Simulation summary

- cubic HgCsCl3: SCAN polycrystalline shear modulus in the Voigt-Reuss-Hill approximation 12.34 GPa, Young's modulus E in the Hill approximation 33.15 GPa, C11 54.37 GPa, C12 25.61 GPa, C44 11.15 GPa, Voigt-Reuss-Hill Poisson ratio ν_VRH 0.343
- PbZn2GeO6 (R3): SevenNet-l3i5 (machine-learned potential) polycrystalline shear modulus in the Voigt-Reuss-Hill approximation 59.91 GPa, Young's modulus E in the Hill approximation 159.8 GPa, C11 269.6 GPa, C12 139.0 GPa, C13 103.2 GPa, C33 223.7 GPa
- TiSc6Te2 (P-62m): MACE-MPA-0 (machine-learned potential) polycrystalline shear modulus in the Voigt-Reuss-Hill approximation 24.38 GPa, Young's modulus E in the Hill approximation 63.49 GPa, C11 78.19 GPa, C12 41.09 GPa, C13 43.32 GPa, C33 69.50 GPa
- SnSiO4 (F-43m): MACE-MPA-0 (machine-learned potential) polycrystalline shear modulus in the Voigt-Reuss-Hill approximation 25.42 GPa, Young's modulus E in the Hill approximation 70.34 GPa, C11 117.0 GPa, C12 92.66 GPa, C44 41.38 GPa, Voigt-Reuss-Hill Poisson ratio ν_VRH 0.384
- PtSnS4 (P-3m1): PET-OMAD-S+D3(BJ) (machine-learned potential) (remark: doubtful: it relaxed to a cell whose proportions differ from the given one's by over 8%) polycrystalline shear modulus in the Voigt-Reuss-Hill approximation 32.36 GPa, Young's modulus E in the Hill approximation 82.41 GPa, C11 171.7 GPa, C12 62.18 GPa, C13 42.99 GPa, C33 45.11 GPa
- MgHg4Se2Te3 (I-4m2): PET-MAD-S 1.6 (machine-learned potential) polycrystalline shear modulus in the Voigt-Reuss-Hill approximation 13.06 GPa, Young's modulus E in the Hill approximation 35.46 GPa, C11 63.68 GPa, C12 25.15 GPa, C13 36.76 GPa, C33 49.82 GPa
- L10 FeNi (P4/mmm): PET-OMat-S (machine-learned potential) polycrystalline shear modulus in the Voigt-Reuss-Hill approximation 85.11 GPa, Young's modulus E in the Hill approximation 219.1 GPa, C11 327.0 GPa, C12 28.86 GPa, C13 140.7 GPa, C33 283.4 GPa
- SnGe9 (Imm2): PET-OMAD-S (machine-learned potential) polycrystalline shear modulus in the Voigt-Reuss-Hill approximation 34.70 GPa, Young's modulus E in the Hill approximation 87.09 GPa
- SnPb2Se3 (P-3m1): DFT (PBEsol) (remark: doubtful) polycrystalline shear modulus in the Voigt-Reuss-Hill approximation 31.45 GPa, Young's modulus E in the Hill approximation 79.37 GPa, C11 95.66 GPa, C12 27.74 GPa, C13 43.34 GPa, C33 79.92 GPa
- YN (P6_3/mmc), started as NiAs type: PET-MAD-S 1.6 (machine-learned potential) polycrystalline shear modulus in the Voigt-Reuss-Hill approximation 89.21 GPa, Young's modulus E in the Hill approximation 222.7 GPa, energy difference ΔE vs. the rock salt (B1) structure 367.9 meV atom⁻¹, Voigt-Reuss-Hill Poisson ratio ν_VRH 0.248, longitudinal wave speed cL in a polycrystal 6.838 km s⁻¹, vt (polycrystal) 3.957 km s⁻¹
- Al3Ga3PAs5 (P3m1): PET-OMat-S+D3(BJ) (machine-learned potential) polycrystalline shear modulus in the Voigt-Reuss-Hill approximation 41.20 GPa, Young's modulus E in the Hill approximation 103.8 GPa, C11 134.8 GPa, C12 45.17 GPa, C13 36.00 GPa, C33 144.1 GPa
- Ca3Li3SbPAs (P-6): MACE-MPA-0 (machine-learned potential) polycrystalline shear modulus in the Voigt-Reuss-Hill approximation 32.23 GPa, Young's modulus E in the Hill approximation 77.55 GPa, C11 76.72 GPa, C12 19.57 GPa, C13 27.25 GPa, C33 93.61 GPa
- In5Sb4As (Imm2): PET-MAD-S 1.6 (machine-learned potential) polycrystalline shear modulus in the Voigt-Reuss-Hill approximation 21.19 GPa, Young's modulus E in the Hill approximation 54.99 GPa
- Co2TaTiSi2 (P2_1/m): PET-OMat-S (machine-learned potential) polycrystalline shear modulus in the Voigt-Reuss-Hill approximation 105.8 GPa, Young's modulus E in the Hill approximation 269.2 GPa
- SiO2 (P6_222): DFT (PBE) polycrystalline shear modulus in the Voigt-Reuss-Hill approximation 29.62 GPa, Young's modulus E in the Hill approximation 82.79 GPa, structural energy difference relative to the P3121 form 2.22 meV atom⁻¹, Voigt-Reuss-Hill Poisson ratio ν_VRH 0.398, longitudinal wave speed cL in a polycrystal 8.577 km s⁻¹; vs lab value: shear modulus = 41.5 GPa (high quartz, high-temperature phase), Young's modulus = 99.1 GPa (beta quartz), Poisson's ratio = 0.194 (beta quartz), longitudinal speed of sound = 6.964 km/s (β-quartz, single crystal, 1000 K, Hill average from single-crystal constants, resonance)
- In2SSe2 (P-3m1): PET-OMat-S+D3(BJ) (machine-learned potential) polycrystalline shear modulus in the Voigt-Reuss-Hill approximation 18.45 GPa, Young's modulus E in the Hill approximation 47.96 GPa, C11 95.43 GPa, C12 35.67 GPa, C13 18.78 GPa, C33 48.28 GPa
- Ru3O8 (Cmmm): MACE-MPA-0 (machine-learned potential) polycrystalline shear modulus in the Voigt-Reuss-Hill approximation 98.75 GPa, Young's modulus E in the Hill approximation 259.2 GPa, Voigt-Reuss-Hill Poisson ratio ν_VRH 0.312, longitudinal wave speed cL in a polycrystal 7.894 km s⁻¹, vt (polycrystal) 4.125 km s⁻¹, Debye characteristic temperature from elastic data 613.8 K
- AlGaInAs3 (P3m1): DFT (PBE) (remark: doubtful) polycrystalline shear modulus in the Voigt-Reuss-Hill approximation 30.48 GPa, Young's modulus E in the Hill approximation 77.72 GPa, C11 100.0 GPa, C12 42.35 GPa, C13 28.72 GPa, C33 118.8 GPa
- Al5ZrC6 (C2/m): MACE-MPA-0 (machine-learned potential) polycrystalline shear modulus in the Voigt-Reuss-Hill approximation 50.08 GPa, Young's modulus E in the Hill approximation 136.3 GPa, Voigt-Reuss-Hill Poisson ratio ν_VRH 0.360, longitudinal wave speed cL in a polycrystal 7.681 km s⁻¹, vt (polycrystal) 3.587 km s⁻¹, Debye characteristic temperature from elastic data 547.4 K
- NbTa3C4 (Cmmm): MACE-MPA-0 (machine-learned potential) polycrystalline shear modulus in the Voigt-Reuss-Hill approximation 207.2 GPa, Young's modulus E in the Hill approximation 524.5 GPa
- HfSnO4 (P-42_1m): DFT (r2SCAN) polycrystalline shear modulus in the Voigt-Reuss-Hill approximation 101.7 GPa, Young's modulus E in the Hill approximation 263.9 GPa, C11 270.4 GPa, C12 186.6 GPa, C13 156.9 GPa, C33 434.6 GPa
- CeAsO4 (I4_1/a): MACE-MPA-0 (machine-learned potential) polycrystalline shear modulus in the Voigt-Reuss-Hill approximation 43.63 GPa, Young's modulus E in the Hill approximation 116.6 GPa, C11 191.4 GPa, C12 102.7 GPa, C13 85.45 GPa, C33 151.1 GPa
- AlCu2Ag (P-6m2): EAM (force field) polycrystalline shear modulus in the Voigt-Reuss-Hill approximation 27.89 GPa, Young's modulus E in the Hill approximation 76.84 GPa, C11 157.2 GPa, C12 101.8 GPa, C13 73.63 GPa, C33 137.9 GPa
- cuprite (Cu2O): DFT-LDA polycrystalline shear modulus in the Voigt-Reuss-Hill approximation 4.56 GPa, Young's modulus E in the Hill approximation 13.53 GPa, C11 156.3 GPa, C12 141.5 GPa, C44 3.26 GPa; vs lab value: shear modulus = 10.35 GPa (Cu2O type, Hill average from single-crystal elastic constants, ultrasonic pulse), Young's modulus = 30.1 GPa, C11 = 116.5 GPa (pulse-echo), C12 = 105 GPa, C44 = 13.6 GPa (cuprite, 293 K)